[r2SCAN] monoclinic Li2Ni3AlO6 [C2, monoclinic]: maximum local spin moment = 1.580 Bohr magnetons
[r2SCAN] CdFeNbO5 [C2/c]: maximum local spin moment = 4.010 Bohr magnetons
[PBE+U] monoclinic CdVGeO5 [C2/c, monoclinic]: maximum local spin moment = 1.030 Bohr magnetons
[r2SCAN] orthorhombic MgCr3O6 [Cmmm, orthorhombic]: maximum local spin moment = 2.820 Bohr magnetons
[PBEsol] NiClI, 2D slab, +2.4% biaxial strain in its plane (remark: doubtful): maximum local spin moment = 1.329 Bohr magnetons, elastic strain energy = 6.648 meV per atom
[LAK] LiFePO4 [R-3] (remark: not the ground state): maximum local spin moment = 3.650 Bohr magnetons [experiment: LiFePO4 (Pnma): ordered moment = 4.09 μB (for Fe)]
[r2SCAN] orthorhombic CsTiTeSe [Pmm2, orthorhombic]: maximum local spin moment = 0.865 Bohr magnetons
[PBE] cubic MnGe [P213, cubic]: maximum local spin moment = 2.168 Bohr magnetons [experiment: ordered moment = 1.81 μB (for Mn, in a model of a helix of constant moment, at 1.8 K, by neutron diffraction, on a powder)]
[PBE] rhombohedral MnB2ZrO6 [R-3, rhombohedral]: maximum local spin moment = 4.518 Bohr magnetons
[PBE+U] rhombohedral NiBi2HfO6 [R3, rhombohedral]: maximum local spin moment = 1.778 Bohr magnetons
[r2SCAN] orthorhombic CuMnF4 [Cmmm, orthorhombic]: maximum local spin moment = 4.520 Bohr magnetons
[PBEsol] tetragonal Sr3TiRuO7 [I4mm, tetragonal], -3% biaxial strain in the (110) plane (remark: doubtful): maximum local spin moment = 0.165 Bohr magnetons, elastic strain energy = 22.57 meV per atom
[r2SCAN] orthorhombic Sr2ScFeO5 [Ima2, orthorhombic]: maximum local spin moment = 3.900 Bohr magnetons
[r2SCAN] orthorhombic HfZr2VO8 [Amm2, orthorhombic]: maximum local spin moment = 1.030 Bohr magnetons
[PBEsol] FeCl3 [Pm-3m], at 2 GPa: maximum local spin moment = 3.493 Bohr magnetons [experiment: FeCl3 (rhombohedral) at ambient pressure: ordered moment = 4.3 μB (for Fe, neutron diffraction)]
[r2SCAN] MnZr2O5 [Cmcm]: maximum local spin moment = 4.540 Bohr magnetons
[HSE06] TaMo3S5Se3 [P3m1] (remark: doubtful): maximum local spin moment = 0.026 Bohr magnetons
[PBE] monoclinic MgCoO2 [Cm, monoclinic], +1% biaxial strain in the (100) plane, other dimensions held: maximum local spin moment = 2.379 Bohr magnetons, elastic strain energy = 1.751 meV per atom, average in-plane normal stress (+ tensile, − compressive) = 2.595 GPa
[WC] calcite-type VBO3, spins alternating (0001) planes: maximum local spin moment = 1.640 Bohr magnetons
[HSE06] CoCl2, 2D slab: maximum local spin moment = 2.650 Bohr magnetons
[PBE] TiFeP [Pnma]: maximum local spin moment = 0.000 Bohr magnetons
[HSE06] cubic Eu3CdO4 [Pm-3m, cubic]: maximum local spin moment = 6.721 Bohr magnetons
[PBEsol] rhombohedral ScBi2FeO6 [R3, rhombohedral], +2% biaxial strain in the (0001) plane (remark: not the ground state): maximum local spin moment = 3.690 Bohr magnetons, elastic strain energy = 9.052 meV per atom, average in-plane normal stress (+ tensile, − compressive) = 5.478 GPa
[LDA] NiSnO2Cl2, 2D slab, -0.75% uniaxial strain along a shortest lattice vector: maximum local spin moment = 1.460 Bohr magnetons, elastic strain energy = 0.538 meV per atom
[HSEsol] CrPCl, 2D slab: maximum local spin moment = 2.856 Bohr magnetons
[PBE] monoclinic NaLiNi2O4 [C2/m, monoclinic], -1% biaxial strain in the (001) plane: maximum local spin moment = 0.709 Bohr magnetons, elastic strain energy = 1.498 meV per atom, average in-plane normal stress (+ tensile, − compressive) = -2.463 GPa
[revPBE] rhombohedral CaV4O8 [R-3m, rhombohedral]: maximum local spin moment = 1.082 Bohr magnetons
[r2SCAN] orthorhombic Sr3RuCrO7 [Amm2, orthorhombic]: maximum local spin moment = 2.630 Bohr magnetons
[r2SCAN] wolframite NiWO4, -0.75% biaxial strain in the (001) plane: maximum local spin moment = 1.659 Bohr magnetons, elastic strain energy = 1.293 meV per atom, average in-plane normal stress (+ tensile, − compressive) = -2.302 GPa [experiment: NiWO4 (P2/c): ordered moment = 2.25 μB (for Ni, by neutron diffraction, on a single crystal)]
[r2SCAN] monoclinic Co2NbWO8 [C2/m, monoclinic]: maximum local spin moment = 2.900 Bohr magnetons
[r2SCAN] triclinic K2In2V2O7 [P1, triclinic]: maximum local spin moment = 1.850 Bohr magnetons
[r2SCAN] normal spinel MnGa2O4: maximum local spin moment = 4.445 Bohr magnetons [experiment: ordered moment = 3.6 μB (cubic, for Mn, 4.2 K)]